DFT results

Crystal & Symmetry & System & Theory & Remark & Result & observed \\
\hline
MoGaO4 & I41md & - & HSE06 & - & magnetization M 0.17 μB/atom & - \\
ordered Cd$_{0.375}$Hg$_{0.25}$Zn$_{0.375}$S & P3m1 & - & r2SCAN & - & electron effective mass m* 0.14 m_0 & - \\
Ir$_{4}$Ga$_{4}$AlB & C2/m & - & BEEF-vdW & - & near-Fermi-level density of states (DOS, window half-width ≈ 0.2 eV) 0.303 states/eV per atom & - \\
LaIn$_{2}$AuO$_{6}$ & P$\bar{1}$ & - & r2SCAN0+SOC & - & calculated E$_{g}$ 4.69 eV & - \\
BaLaZn$_{2}$Si$_{2}$ & P$\bar{3}$m1 & - & PBEsol & - & formation energy per atom -0.53 eV per atom & - \\
Al3As3Si3Se2S & P31m & - & PET-OMat-S+D3(BJ) (machine-learned potential) & - & formation energy per atom -0.39 eV per atom & - \\
Dy$_{2}$AsO$_{2}$ & I4/mmm & - & SevenNet-l3i5 (machine-learned potential) & - & formation energy per atom -2.72 eV per atom & - \\
Zr$_{2}$RuIn & P4/mmm & constrained to the Zr$_{2}$FeIn lattice & PET-OMat-S (machine-learned potential) & without LO-TO splitting & highest-frequency Γ mode without LO–TO splitting 220 1/cm & - \\
ordered Sn$_{0.5}$Ge$_{0.3}$Si$_{0.2}$ & Cm & - & r2SCAN & - & unit cell dimension a 14.23 Å; unit-cell edge length b 4.301 Å; c lattice constant 10.52 Å; crystal density 5.130 g/cc; mean nearest-neighbour (NN) spacing 2.566 Å; angle between the a and c axes of the conventional cell 119.3 deg & - \\
ordered Cs$_{0.5}$K$_{0.5}$LiO & Cm & - & r2SCAN & - & frequency of the lowest Γ-point optical mode (negative values denote imaginary frequencies) 45.80 1/cm & - \\
SrSiAs$_{2}$ & I$\bar{4}$2d & - & PBEsol & - & orientationally averaged effective hole mass (harmonic average) 0.231 m_0; shear modulus (VRH average) 20.18 GPa; Hill-averaged Young's modulus 53.25 GPa; elastic constant C$_{11}$ 114.7 GPa; elastic constant C$_{12}$ 47.95 GPa & - \\
YTlSnI6 & P312 & - & HSE06 & - & frequency of the lowest Γ-point optical mode (negative values denote imaginary frequencies) 13.92 1/cm & - \\
Ag$_{2}$HgSnS$_{2}$Te$_{2}$ & Fmm2 & - & r2SCAN & - & crystal density 6.083 g/cc; mean nearest-neighbour (NN) spacing 2.583 Å; unit cell dimension a 8.488 Å; unit-cell edge length b 8.903 Å; c lattice constant 12.35 Å; average distance d$_{avg}$ from Te to the 4 nearest atoms 2.791 Å & - \\
Zr$_{2}$VIn & P4/mmm & - & PET-OMat-S (machine-learned potential) & without LO-TO splitting & highest-frequency Γ mode without LO–TO splitting 195 1/cm & - \\
GeHfO$_{4}$ & Cmmm & - & TASK & - & electron effective mass m* 0.39 m_0 & - \\
InPS$_{3}$Se & P1 & [001] axis strained uniaxially by +3% & HSE06 & - & calculated E$_{g}$ 3.16 eV & - \\
NaScGeBr$_{3}$Cl$_{3}$ & P1 & - & PBEsol & - & formation energy per atom -1.57 eV per atom & - \\
ordered Ga$_{0.5}$Al$_{0.5}$P$_{0.75}$As$_{0.25}$ & R3m & - & r2SCAN & without LO-TO splitting & highest-frequency Γ mode without LO–TO splitting 461 1/cm & - \\
HfSeTe & P3m1 & +1% isotropic strain within the (0001) plane & optB88-vdW & doubtful: the gap is so narrow that the bands may be crossed or inverted & calculated min. direct gap 0.847 eV & - \\
NiBi$_{2}$ & C2/m & under an applied pressure of 1 GPa & SG4 & - & volume per atom 22.5 Å^3/atom & - \\
CdHgZn4Se2Te4 & C2 & - & Stillinger-Weber (force field) & - & K$_{0}$ 54 GPa & - \\
BaCaTe2 & R3m & on the lattice of BaSrTe2 & HSE06 & - & calculated E$_{g}$ 2.47 eV & - \\
PdPt$_{2}$Bi$_{2}$ & R$\bar{3}$m & +2% biaxial (0001) strain at constant perpendicular cell length & r2SCAN+SOC & - & near-Fermi-level density of states (DOS, window half-width ≈ 0.2 eV) 0.470 states/eV per atom; E$_{strain}$ 13.09 meV/atom; average in-plane stress (tensile positive) 4.650 GPa & - \\
MgCa$_{2}$S$_{3}$ & Immm & - & r2SCAN & without LO-TO splitting & highest-frequency Γ mode without LO–TO splitting 286 1/cm & - \\
stannite Cu$_{2}$CoSnSe$_{4}$ & - & - & LDA & - & largest single-site spin moment (m$_{max}$) 1.595 μB & - \\
InAl$_{2}$B$_{2}$N$_{5}$ & Imm2 & [001] axis strained uniaxially by +1.5% & SOGGA11 & - & E$_{strain}$ 2.168 meV/atom; uniaxial stress σ (positive in tension) 5.209 GPa & - \\
CdZn7Se2Te6 & Pmm2 & +1.6% biaxial strain in the (010) plane & Stillinger-Weber (force field) & - & E$_{strain}$ 4.057 meV/atom; average in-plane stress (tensile positive) 1.464 GPa & - \\
ordered Cd$_{0.75}$Zn$_{0.25}$Te & P3m1 & - & PBEsol & - & frequency of the lowest Γ-point optical mode (negative values denote imaginary frequencies) 24.14 1/cm & - \\
ZrVC & I$\bar{4}$2d & - & HSE12s & - & volume per atom 13.6 Å^3/atom & - \\
HgAlSCl & P3m1 & - & vdW-DF3-opt2 & - & calculated min. direct gap 2.067 eV & - \\
YGaO$_{2}$S & P4mm & - & PET-OMAD-S (machine-learned potential) & - & K$_{0}$ 109 GPa & - \\
IrPb & P63/mmc & - & r2SCAN+SOC & - & volume per atom 21.0 Å^3/atom & volume = 19.21 Å³/atom (diffraction) \\